Computed values

According to DFT-HSE06, YSc2InN4 (yttrium scandium indium nitride) [Pmmm, #47] has a unit cell dimension a of 3.280 Å, a b-axis length of 4.682 Å, a unit cell dimension c of 6.490 Å, a density ρ of 5.825 g/cm3 and a mean nearest-neighbor separation of 2.295 Å. According to r2SCAN+D3(BJ), gallium monosulfide [R-3m, #166] has a unit cell dimension a of 3.586 Å, a unit cell dimension c of 23.17 Å, a density ρ of 3.931 g/cm3, a mean nearest-neighbor separation of 2.328 Å, a shortest S nearest-neighbour distance of 2.328 Å and a distance from sulfur to the furthest atom in its first coordination sphere of 2.328 Å. In the lab, it shows a = 3.605, c = 23.45 Å (3-layer polytype, powder X-ray diffraction). In the lab, GaS (hexagonal (lamellar), P63/mmc) shows a density of 3.86 g/cm³.